Simulation summary

Q: What does PET-OMat-S (machine-learned potential) give for Mg3HgS2Te2 (space group P3m1, #156)?
A: The volume per atom is 29.0 Å³ per atom.

Q: What does GGA-PBEsol give for ScF3 (scandium fluoride) (space group Pm-3m, #221)?
A: The volume per atom is 16.2 Å³ per atom.
When ScF3 (Pm-3m) is measured, the volume is 16.15 Å³/atom (300 K, diffraction).

Task: estimate the N12 result for AuInAg2 (space group P4/mmm).
Answer: volume per atom 18.5 Å³ per atom

Task: estimate the r²SCAN result for Cd4ZnO5 (space group I4, #79).
Answer: volume per atom 12.4 Å³ per atom